[DD-RSH-CAM] r-boron nitride: calculated bandgap = 6.7 eV [experimental value: optical gap 5.95 eV (3-layer polytype, 8 K, micro-photoluminescence)]